YSc2In3N6 (Cm, No. 8), neutral missing In atom (v_In) (site 2 of 3), 24 atoms per supercell by PBEsol -> maximum site-projected spin moment 0.142 μB
MgMnSeTe (Pm, No. 6) by PBEsol -> maximum site-projected spin moment 4.164 μB
GeSiO4 (C2), N substituting for O (site 2 of 5), 12.5% N by PBE (remark: doubtful) -> maximum site-projected spin moment 0.279 μB
CuCrS2 (R3m, No. 160), (11-20) facet, 6.9 Å thin film by PBE -> maximum site-projected spin moment 3.084 μB
CoMg2Zn2O5 (Imm2, No. 44) by LAK -> maximum site-projected spin moment 2.682 μB
MnCoF4 (Cmm2, No. 35) by PBE -> maximum site-projected spin moment 4.544 μB
GeCr2SiTe6 (R3, No. 146) by PBE+D3(BJ) -> maximum site-projected spin moment 2.965 μB
AgBiMo2O8 (I-4, No. 82), Pb on the Ag site (Pb_Ag), 1/4 substitution by PBEsol -> maximum site-projected spin moment 0.068 μB
CrOCl (Pmmn, No. 59) by HSEsol -> maximum site-projected spin moment 2.464 μB
Cr2Br3Cl3, two-dimensional structure by HSEsol -> maximum site-projected spin moment 2.986 μB
CrCl3 (C2/m) by rev-vdW-DF2 -> maximum site-projected spin moment 2.842 μB; vs expt.: CrCl3 (R-3): ordered moment = 2.86 μB (single crystal, for Cr, 5.5 K, single-crystal neutron diffraction)
CuZnO2 (P-4m2), Mn substituting for Zn, 1 in 8 by PBE (remark: doubtful) -> maximum site-projected spin moment 1.398 μB
MnPSe3 (C2/m), sheet, 2 layers by r²SCAN+rVV10 (remark: not the ground state) -> maximum site-projected spin moment 4.440 μB
CrBr3 (R-3), sheet, 2 layers by rev-vdW-DF2 -> maximum site-projected spin moment 2.905 μB
BaCo2As2 (I4/mmm), (101) surface, 7.3 Å film by r²SCAN+rVV10 (remark: doubtful) -> maximum site-projected spin moment 1.089 μB
wolframite-type MnMoO4, (001) facet, 5.0 Å thin film by PBE (remark: not the ground state) -> maximum site-projected spin moment 3.784 μB
Li2MnO2F (Cc, No. 9), (010) facet, 13.1 Å thin film by LDA+U -> maximum site-projected spin moment 3.735 μB
MnSiSb2 (P3m1), (11-20) surface, 4.0 Å film by LDA -> maximum site-projected spin moment 4.700 μB
TiSiO4 (C2, No. 5), Ga on the Si site (Ga_Si), 1/6 substitution by r2SCAN -> maximum site-projected spin moment 0.147 μB
CaFeOS (P6_3mc, No. 186) by HSE06 (remark: not the ground state) -> maximum site-projected spin moment 3.244 μB
Cr2S3 (R-3, No. 148) by LDA -> maximum site-projected spin moment 2.044 μB; vs expt.: ordered moment = 1.82 μB (β, for Cr, 4.2 K, Cr III site)
α′-CoFe by LAK -> maximum site-projected spin moment 3.108 μB; vs expt.: ordered moment = 3 μB (CuZn type, for Fe, ordered state)
Al3AsSb2 (Cm, No. 8), neutral missing Sb atom (v_Sb), (001)-oriented, in-plane biaxial strain of -1%, supercell size 30 atoms by HSE06 -> maximum site-projected spin moment 0.063 μB
cubic CoGe, (001) facet, 9.3 Å thin film by PBE -> maximum site-projected spin moment 0.498 μB
Ni2HfTiO6 (R3, No. 146) by revPBE -> maximum site-projected spin moment 1.577 μB
VTaO4 (I-4m2) by PBEsol -> maximum site-projected spin moment 1.440 μB
Sn2GeSSe5, In substituting for Sn (next to 2 S and 4 Se) in a sheet, 7.14% In by r²SCAN+rVV10 -> maximum site-projected spin moment 0.180 μB
TiVO4 (Pmn2_1, No. 31) by PBE -> maximum site-projected spin moment 0.715 μB
GeTi2VO8 (Cmm2, No. 35) by PBE -> maximum site-projected spin moment 0.882 μB
Ca2Mn3O8 (C2/m, No. 12) by PBEsol -> maximum site-projected spin moment 2.757 μB; vs expt.: ordered moment = 2 μB (for Mn, 4 K, neutron powder diffraction)
TiCrI6 (R3, No. 146) by LDA+U -> maximum site-projected spin moment 3.522 μB
H12CrN4Cl2I (C2/m, No. 12) by AM05 -> maximum site-projected spin moment 2.464 μB